[PBE] rutile MoO2 [P42/mnm], +2.4% uniaxial strain along [001]: calculated energy gap = 0.00 eV
[LDA] Sn3SiS8 [R-3m]: formation energy = -0.54 eV per atom
[MACE-MPA-0 (machine-learned potential)] PbSbAsO6 [P312]: formation energy = -1.52 eV per atom
[PW91] Ag5CuBi2 [Pmm2], on the lattice of Ag5CuSn2: near-Fermi-level density of states (DOS, window half-width ≈ 0.2 eV) = 0.271 states/eV per atom
[SCAN] Ni3Pd [P-6m2]: near-Fermi-level density of states (DOS, window half-width ≈ 0.2 eV) = 1.488 states/eV per atom, average band velocity magnitude at E_F = 2.412 10⁵ m/s, spin polarisation in the vicinity of the Fermi level = -78.66 %, maximum spin magnetic moment on a single atom = 0.873 μB
[PBE+D3(BJ)] Nb1 Ni1 S4 [P6̄m2]: lattice parameter a = 3.368 Å, c-axis lattice parameter = 10.76 Å, volumetric mass density = 4.398 g/cm3, mean NN distance = 2.349 Å, shortest bond length from Ni to its first coordination sphere = 2.236 Å, longest Ni–neighbour distance in the first coordination sphere = 2.236 Å
[PBEsol] Ba1 Bi1 Fe1 O6 Sr1 [F4̄3m], -0.5% [110] uniaxial strain (remark: not the ground state): volume = 13.7 Å3/atom
[rev-vdW-DF2] Re1 S2 Se2 Ti1 [P3m1]: volumetric mass density = 6.446 g/cm3, mean NN distance = 2.456 Å, lattice parameter a = 3.352 Å, c-axis lattice parameter = 12.08 Å, mean distance between the titanium site and the 6 closest atoms = 2.491 Å
[GLLB-SC] Al3 B5 N8 [Cm], -1% [100] uniaxial strain: hole conductivity effective mass (directional harmonic mean) = 0.736 mₑ
[PET-OMat-S (machine-learned potential)] Ni1 Pt3 Si4 [Pm]: minimum optical phonon frequency ω_min at the Γ point (imaginary modes negative) = 41.81 1/cm
[PBEsol] B1 CdTe: bulk modulus B = 65 GPa [observed: bulk modulus = 68.7 GPa (6-coordinate, high-pressure phase)]
[PBEsol] Al1 As3 Ga2 [Imm2], ε_biax = -1.6% in the (001) plane: strain energy E_s = 4.184 meV per atom, half-trace of the in-plane stress tensor (compression negative) = -1.861 GPa
[PBE+D3(BJ)] Pt2 Se6 Ti1 [P3̄m1], ε_biax = +2.4% in the (0001) plane: calculated energy gap = 0.00 eV
[PBEsol] tetragonal TiH₂, ε_biax = +1% in the (110) plane: near-Fermi-level density of states (DOS, window half-width ≈ 0.2 eV) = 0.412 states/eV per atom, average band velocity magnitude at E_F = 2.258 10⁵ m/s, strain energy E_s = 0.357 meV per atom, half-trace of the in-plane stress tensor (compression negative) = 0.496 GPa
[r²SCAN+D3(BJ)] Ge1 Mg1 N2 [P3m1], -0.8% [0001] uniaxial strain: calculated lowest direct bandgap = 0.636 eV [observed: Ge1 Mg1 N2 (Pna21): band gap = 4.28 eV (film, optical transmittance)]
[r2SCAN] Mn3 O8 Pb2 [R3̄m]: maximum spin magnetic moment on a single atom = 2.960 μB
[PET-OMat-S (machine-learned potential)] Mg2PbAsBr3 [P4/mmm]: bulk modulus B = 38 GPa
[PBE+D3(BJ)] Mo1 S4 W1 [P6̄m2], ε_biax = +2% in the (0001) plane: volume = 17.9 Å3/atom
[PBE] cubic K₃Sb: minimum optical phonon frequency ω_min at the Γ point (imaginary modes negative) = 56.87 1/cm
[PBEsol] YNi3 [Pm-3m] (remark: doubtful): spin polarisation in the vicinity of the Fermi level = -45.18 %
[LDA] 1T-PdTe₂, at the lattice parameters of NiTe₂: near-Fermi-level density of states (DOS, window half-width ≈ 0.2 eV) = 0.483 states/eV per atom
[PBE+U] Cr1 Na3 O4 Rb2 [Ibam]: lattice parameter a = 5.574 Å, b = 11.39 Å, c-axis lattice parameter = 12.05 Å
[PBEsol] Ni1 Se1 [P4₂/mmc], +3% [001] uniaxial strain: minimum optical phonon frequency ω_min at the Γ point (imaginary modes negative) = 121.3 1/cm
[PBEsol] MoTiN2 [P4/mmm]: volume = 9.6 Å3/atom